| compound | space group | case | observed | method | remark | result |
|---|---|---|---|---|---|---|
| Mg3Zn2S5 | I4/mmm | at 20 GPa | - | DFT-PBE | - | V/N 14.6 Å³ per atom |
| Ruddlesden–Popper Li2SrNb2O7 | I4/mmm | - | volume 11.76 Å³/atom (diffraction) | DFT-PBE | - | V/N 12.1 Å³ per atom |
| LiPd2Sn | Fm-3m | - | - | rev-vdW-DF2 | - | E_form -0.65 eV per atom |
| LiAg2Ge | Fm-3m | - | - | PET-OMat-S (machine-learned potential) | - | arithmetic mean of the Voigt and Reuss shear moduli 19.17 GPa; Hill-averaged Young's modulus 52.36 GPa; elastic tensor component C11 71.03 GPa; elastic tensor component C12 61.77 GPa; elastic tensor component C44 44.15 GPa; ν (Hill average) 0.365 |
| Cd4HgS2Te3 | Cm | -1% biaxial strain in the (100) plane | - | MACE-MPA-0 (machine-learned potential) | - | V/N 32.0 Å³ per atom |
| PdNi4 | R-3m | nonmagnetic calculation | - | PW91 | - | DOS near E_F (about ±0.2 eV) 2.751 states/eV per atom |
| HgPbSSe | R3m | - | - | SCAN | doubtful: it includes the strain energy of another functional's geometry | E_form -0.31 eV per atom |
| InGaN2 | P3m1 | +2% biaxial strain in the (10-10) plane | - | DFT-PBEsol | without LO-TO splitting | top zone-centre optical mode 619 cm⁻¹ |
| Ta2WPtSi4 | Pm | uniaxially strained by +1.5% along [010] | - | LDA (VWN) | - | DOS near E_F (about ±0.2 eV) 0.596 states/eV per atom |
| HfReS3Se | P3m1 | applied [1-100]–[0001] shear of +4.5% | - | rev-vdW-DF2 | - | DOS near E_F (about ±0.2 eV) 0.456 states/eV per atom |
| Ir2Cu | I4/mcm | using the Al2Cu cell parameters | - | DFT-PBEsol | - | DOS near E_F (about ±0.2 eV) 1.725 states/eV per atom; direction-averaged Drude plasma frequency 3.888 eV; free-carrier plasma energy in the ab plane 3.306 eV; c-axis Drude plasma frequency 4.847 eV; direction-averaged resistivity scaling figure of merit (ρ_0λ) 9.153 10⁻¹⁶ Ω m²; ab-plane ρ × λ 10.84 10⁻¹⁶ Ω m² |
| HoCo2Sb2 | I4/mmm | - | - | DFT-PBE | - | V/N 19.4 Å³ per atom |
| Sr2TiRuO6 | I4/m | using the Sr2HfRuO6 cell parameters | - | DFT (r2SCAN) | - | DOS near E_F (about ±0.2 eV) 0.239 states/eV per atom; spin polarization near the Fermi level -100 %; largest local spin magnetic moment μ_spin 1.454 μ_B |
| Sm2Fe2In | P4/mbm | - | - | DFT-PBE | - | E_form -0.10 eV per atom |
| AlB2N3 | C2/m | external pressure of 0.5 GPa | - | DFT (LDA) | - | V/N 9.6 Å³ per atom |
| Ba3ZrTi2O9 | P4mm | uniaxially strained by +1% along [001] | - | DFT (r2SCAN) | doubtful | shortest bond length from O to its first coordination sphere 1.863 Å; distance from oxygen to the furthest atom in its first coordination sphere 2.124 Å |